Computed values

With BLYP, we obtain for LaIrSb2 (P4/nmm) (remark: doubtful: it relaxed to a cell whose proportions differ from the given one's by over 8%) an average volume per atom of 27.4 Å3/atom.
With r2SCAN, we obtain for the lithium strontium silver arsenide LiSr2AgAs2 (No. 187) an average volume per atom of 24.4 Å3/atom.
With PBEsol+D3(BJ), we obtain for BaSr3Zn2 (P4mm) (+2% uniaxial strain along [001]) an average volume per atom of 34.6 Å3/atom.
Calculations on the Sr-Mg-Cu compound SrMgCu (No. 129) with PET-OMAD-S (machine-learned potential) yield an average volume per atom of 25.3 Å3/atom.
Calculations on IrGeSe4 (No. 2) with rVV10 yield an average volume per atom of 22.8 Å3/atom.
With r2SCAN, we obtain for CdZn3S3Te (No. 156) (under uniaxial strain of +0.75% in the [1-100] direction) an average volume per atom of 23.3 Å3/atom.
With PBEsol, we obtain for Cd5ZnSe4Te2 (No. 156) an average volume per atom of 29.1 Å3/atom.
With TM, we obtain for the hafnium oxide HfO2 (No. 31) an average volume per atom of 11.1 Å3/atom. As measured, HfO2 (P21/c) has a volume of 11.53 Å³/atom (diffraction).
Calculations on the Y-Ag-Zn-Al compound YAgZnAl2 (No. 107) with PBEsol yield an average volume per atom of 18.7 Å3/atom.
With HSE12s, we obtain for the barium strontium zinc germanide BaSrZnGe (No. 38) an average volume per atom of 33.4 Å3/atom.
Calculations on the tantalum telluride TaTe4 (No. 124) (under uniaxial strain of +1.6% in the [001] direction) with vdW-DF3-opt1 yield an average volume per atom of 29.4 Å3/atom. In experiments on unstrained TaTe4 (P4cc), the volume is 28.89 Å³/atom (diffraction).
With r2SCAN, we obtain for CN (No. 58) (biaxial ε_∥ = -0.5%, (010) plane) an average volume per atom of 6.1 Å3/atom.
With PBEsol, we obtain for LaCo2NiCu2 (Cccm) an average volume per atom of 14.1 Å3/atom.
Calculations on the magnesium cadmium mercury selenide MgCd2HgSe4 (No. 121) (biaxial ε_∥ = +1.2%, (001) plane) with r2SCAN yield an average volume per atom of 28.5 Å3/atom.
Calculations on the potassium calcium fluoride K3Ca2F7 (No. 139) with PET-MAD-S 1.6 (machine-learned potential) yield an average volume per atom of 17.8 Å3/atom.
Calculations on Zn5Se4Te (Imm2) with PBEsol yield an average volume per atom of 23.4 Å3/atom.
Calculations on Be2Zn3S2Te3 (No. 160) with PBE0+SOC yield an average volume per atom of 22.8 Å3/atom.
Calculations on the barium ruthenium antimonide BaRu2Sb2 (No. 139) with PBEsol yield an average volume per atom of 23.4 Å3/atom.
Calculations on BaTi2As2O (No. 123) with HSE06 yield an average volume per atom of 19.8 Å3/atom.
Calculations on LaRuSi3 (I4mm) with HSE06 yield an average volume per atom of 17.9 Å3/atom.
With PBEsol, we obtain for CdZnSSe (No. 160) (under uniaxial strain of -1.5% in the [0001] direction) an average volume per atom of 23.3 Å3/atom.
With r²SCAN+D3(BJ), we obtain for Ag8Ge (I4/mmm) an average volume per atom of 16.9 Å3/atom.
With optB88-vdW, we obtain for the tungsten hafnium sulfide WHf3S8 (No. 187) an average volume per atom of 21.1 Å3/atom.
With PBEsol, we obtain for β-PbO2 (P42/mnm) an average volume per atom of 14.2 Å3/atom. In the lab, it shows a volume of 13.88 Å³/atom (diffraction).
With MS-B86bl, we obtain for the lanthanum bismuth oxide LaBiO4 (No. 88) an average volume per atom of 15.4 Å3/atom.
Calculations on the Sc-Au-In compound Sc4Au3In (No. 166) (under 3 GPa) with HISS yield an average volume per atom of 19.6 Å3/atom.
Calculations on the Be-Os-Sn compound BeOsSn (No. 107) with r2SCAN yield an average volume per atom of 14.4 Å3/atom.
Calculations on Mg2Cd5STe6 (No. 160) with PBEsol yield an average volume per atom of 32.4 Å3/atom.
With SOGGA, we obtain for TiWSi2O8 (No. 44) (remark: doubtful) an average volume per atom of 9.3 Å3/atom.
Calculations on the La-Cd compound La3Cd2 (No. 139) with r²SCAN+SOC yield an average volume per atom of 31.5 Å3/atom.
With r2SCAN, we obtain for Si2Se3S (No. 42) (remark: doubtful: it relaxed to a cell whose proportions differ from the given one's by over 8%) an average volume per atom of 22.8 Å3/atom.
With LDA, we obtain for La2Y2PSbBi2 (P2/m) (+2.4% biaxial strain in the (100) plane) an average volume per atom of 30.1 Å3/atom.